NaLiBe2Sb2 (P-3m1) / TASK (remark: doubtful) / mean electron effective mass 0.38 m_e
BaCa3SbTe2Cl (Immm) / r2SCAN (remark: doubtful: the cell and its end members may not have kept one structure) / energy of mixing from Ba4SbTe2Cl and Ca4SbTe2Cl in the I4/mmm structure 33.45 meV/atom
MnCuF6 (R-3) / PBEsol (remark: not the ground state) / net magnetic moment 0.50 μB/atom
ZnAsS3 (C2/m) / rVV10 (remark: without LO-TO splitting) / highest zone-center phonon frequency 384 cm-1
Nb3Mo4Cu (I4/mmm) / r2SCAN / density 9.367 g/cm³ / mean distance to the nearest neighbour 2.754 Å / lattice constant a 4.502 Å / lattice constant c 12.70 Å / mean distance from the Mo site to its 14 nearest neighbours 2.937 Å
Si3As4 (Fd-3m) / r2SCAN / formation energy 0.14 eV/atom
La3In2 (Immm), -3.6% biaxial strain in the (010) plane, other dimensions held / rMS-RPBEl / density of states within about 0.2 eV of the Fermi level 0.761 states/eV per atom
CuCNS (P6_3mc), +1% biaxial strain in the (10-10) plane / optPBE-vdW / calculated smallest direct gap 2.267 eV; vs measured: CuCNS (rhombohedral beta-CuCNS, R3m): smallest direct gap 3.84 eV (film, UV-vis absorption)
MoNi2Al3 (P4/mmm) / HSE06 (remark: doubtful: it includes the strain energy of another functional's geometry) / formation energy -0.52 eV/atom
Fe2CrCSn (P4/mmm) / r2SCAN / formation energy 0.15 eV/atom
Nb2GaAl3 (R-3m), at 6 GPa / HSE06 / lowest optical phonon at the zone centre (negative if imaginary) 104.4 cm⁻¹
Co4FeNi3 (Im-3m) / HSE06 / net magnetic moment 1.73 μB/atom
K5AgO2S (P4/mmm) / PBEsol (remark: without LO-TO splitting) / highest zone-center phonon frequency 550 cm-1
Cu5Sn (C2/m), on the lattice of Pt5Sn / HSE06 / calculated band gap 0.00 eV; vs measured: unstrained Cu5Sn (phase not stated): band gap 0 eV (metallic, no gap)
thallium mononitrate (R3m) / MACE-MPA-0 (machine-learned potential) (remark: doubtful: it relaxed to a cell whose proportions differ from the given one's by over 8%) / volume 19.0 Å³/atom; vs measured: TlNO3 (Pnma): volume 15.61 Å³/atom (300 K, diffraction)
PbHg4SeTe4 (R3m) / HSE06 / calculated band gap 0.31 eV
RbGaH4 (F-43m), +1% biaxial strain in the (111) plane / r2SCAN / lowest optical phonon at the zone centre (negative if imaginary) -43.79 cm⁻¹ / mean electronic relative permittivity 2.497 / long-wavelength refractive index (mean over directions) 1.580 / birefringence (extraordinary less ordinary index) 0.000
Zr4V4Al3Ga (Amm2) / PBEsol+DMFT / largest lasting moment of a d shell in the paramagnet 0.393 μB / largest instantaneous moment of a d shell 1.955 μB / mass enhancement of the quasiparticles 1.234
TlMgInCl6 (P312) / r2SCAN / formation energy -1.62 eV/atom
NbCoSi (F-43m) / PET-OMat-S (machine-learned potential) / shear modulus (Hill average) 95.86 GPa / Young's modulus (Hill average) 248.7 GPa / elastic constant C11 341.8 GPa / elastic constant C12 135.4 GPa / elastic constant C44 91.26 GPa / Poisson's ratio (Hill average) 0.297
Hf2ZrTaN4 (Pmm2) / PBEsol (remark: without LO-TO splitting) / highest zone-center phonon frequency 668 cm-1
Mn5Sn (Cmmm) / PBEsol / density of states within about 0.2 eV of the Fermi level 0.989 states/eV per atom / spin polarisation near the Fermi level -0.80 % / shear modulus (Hill average) 105.7 GPa / Young's modulus (Hill average) 269.2 GPa / largest spin moment on one atom 2.914 μB / Poisson's ratio (Hill average) 0.273
MgGeN2 (P3m1), -2% uniaxial strain along [0001] / HSE06 / calculated smallest direct gap 1.484 eV; vs measured: MgGeN2 (Pna21): band gap 4.28 eV (film, optical transmittance)
Mg2AgGaTe4 (I-42m), +3% uniaxial strain along [001] / HSE06 / calculated band gap 2.12 eV
PdCuIn2 (P4/mmm) / PET-OMat-S (machine-learned potential) / formation energy -0.20 eV/atom
Cs2HgBr (Cmcm) / optB88-vdW / density of states within about 0.4 eV of the Fermi level 0.492 states/eV per atom
HfNbTa2C4 (P2/m) / r2SCAN / electron-phonon coupling constant λ 0.782 / electrons' mean free path at 300 K 4.191 nm
Ag2ZnSn (I-4m2) / r2SCAN+D3(BJ) / density of states within about 0.2 eV of the Fermi level 0.326 states/eV per atom / mean Fermi velocity 10.84 10⁵ m/s
CdPSeS2 (C2/m) / HSE06+D3 / density 3.994 g/cm³ / mean distance to the nearest neighbour 2.193 Å / lattice constant a 6.392 Å / lattice constant b 10.85 Å / lattice constant c 7.177 Å / β of the conventional cell 106.7 °
NaAlPb2O6 (R3), on the lattice of NaFePb2O6 / r2SCAN / lowest optical phonon at the zone centre (negative if imaginary) 117.1 cm⁻¹
Mo3Mn3Ir3Si2Ge (Imm2) / MACE-MPA-0 (machine-learned potential) / formation energy -0.33 eV/atom
KNbO3 (Amm2), -1.2% biaxial strain in the (001) plane / PBEsol / volume 12.6 Å³/atom; vs measured: unstrained KNbO3 (Amm2): volume 12.94 Å³/atom (diffraction)